DFT results

SevenNet-0 (machine-learned potential) predicts that tetragonal Co4Hf4Si7 (space group I4/mmm) (+2% (001) biaxial strain) has a mean atomic volume of 14.2 Å³ per atom.
GGA-PBE predicts that orthorhombic Pb4SSeTe2 (space group Pmmm) has a mean atomic volume of 32.3 Å³ per atom.
r²SCAN predicts that orthorhombic MoO6Re (space group Imma) (under 4.5 GPa) has a mean atomic volume of 13.3 Å³ per atom.
PET-MAD-S 1.6 (machine-learned potential) gives cinnabar mercury(II) telluride (+1.5% (0001) biaxial strain) a mean atomic volume of 33.9 Å³ per atom. In experiments on unstrained HgTe (F-43m), the volume is 33.50 Å³/atom (diffraction).
PET-MAD-S 1.6 (machine-learned potential) predicts that hexagonal InLaRh (space group P-62m) has a mean atomic volume of 23.1 Å³ per atom.
PET-MAD-S 1.6 (machine-learned potential) gives cubic SrTiO3 (space group Pm-3m) a mean atomic volume of 11.9 Å³ per atom. As measured, it has a volume of 11.91 Å³/atom (diffraction).
GGA-PBEsol predicts that tetragonal Ag2AlAsIr2 (space group P4mm) has a mean atomic volume of 16.6 Å³ per atom.
GGA-PBEsol gives triclinic H4Li4O10SSe (space group P1) (-0.5% axial strain in the [100] direction) a mean atomic volume of 10.7 Å³ per atom.